compound & space group & system & theory & remark & net magnetic moment μ [μ_B/atom] & measured \\
\hline
trigonal ZnVF$_{6}$ & P312 & lattice parameters set to ZnNbF$_{6}$ values & HSE & - & 0.12 & - \\
cubic TaCo$_{2}$Ga & Fm$\bar{3}$m & biaxial ε$_{∥}$ = -1.2%, (001) plane & r²SCAN & - & 0.50 & - \\
tetragonal CoNiZnSn & I$\bar{4}$m2 & lattice parameters set to CoNiZnGe values & r²SCAN & - & 0.00 & - \\
MnCuF6 & R-3 & - & r²SCAN & not the ground state & 0.50 & - \\
tetragonal CoPt$_{3}$ & I4/mmm & - & optB86b-vdW & - & 0.67 & Co0.25Pt0.75 (Pm-3m): saturation moment per atom = 0.7 μB \\
ScFeB2O6 & R-3 & - & LDA+U & not the ground state & 0.50 & - \\
hexagonal TiWS$_{2}$Te$_{2}$ & P$\bar{6}$m2 & - & rVV10 & - & 0.03 & - \\
trigonal HfV$_{2}$S$_{6}$ & P$\bar{3}$1m & - & r2SCAN+D3(BJ)+SOC & - & 0.22 & - \\
HfTiMoCo & P4mm & on the lattice of HfTiMoPt & PBEsol+SOC & - & 0.09 & - \\
trigonal Hf$_{2}$VS$_{3}$Se$_{3}$ & P3m1 & - & optB88-vdW & - & 0.12 & - \\
cubic Sr$_{2}$LaFeO$_{6}$ & Fm$\bar{3}$m & - & vdW-DF-cx & not the ground state & 0.30 & - \\
cubic LiNi$_{7}$ & Fm$\bar{3}$m & - & PBEsol+SOC & - & 0.47 & - \\
Ca3CoO6 & C2/m & - & r2SCAN+rVV10 & - & 0.30 & - \\
Fe2BiSbO8 & Immm & - & PBEsol+U+SOC & not the ground state & 0.83 & - \\
rhombohedral BaReF$_{6}$ & R$\bar{3}$ & - & DD-RSH-CAM & - & 0.38 & - \\
hexagonal NdHI$_{2}$ & P6$_{3}$/mmc & - & MS-PBEl & - & 0.75 & - \\
CaFeOS & P21 & +2.4% biaxial strain in the (100) plane & GGA-PBEsol & - & 0.00 & - \\
CsNaMoCl6 & P312 & +2.4% biaxial strain in the (0001) plane & DFT-LDA & - & 0.22 & - \\
rhombohedral V$_{3}$Mo$_{3}$Ni$_{2}$ & R32 & - & DFT-LDA & - & 0.00 & - \\
Sc2HfVO & P4/mmm & on the lattice of Sc2HfNbO & LAK & - & 0.28 & - \\
ilmenite-type MnSnO$_{3}$ & - & - & HSE & not the ground state & 1.00 & - \\
β-Cr$_{2}$P$_{2}$O$_{7}$ & - & - & optB88-vdW+U+SOC & not the ground state & 0.73 & - \\
tetragonal Co$_{8}$Al$_{3}$C & P422 & - & AM05 & - & 0.67 & - \\
rhombohedral RbCrS$_{2}$ & R3m & biaxial ε$_{∥}$ = +2%, (10$\bar{1}$0) plane & rVV10+U & - & 0.75 & - \\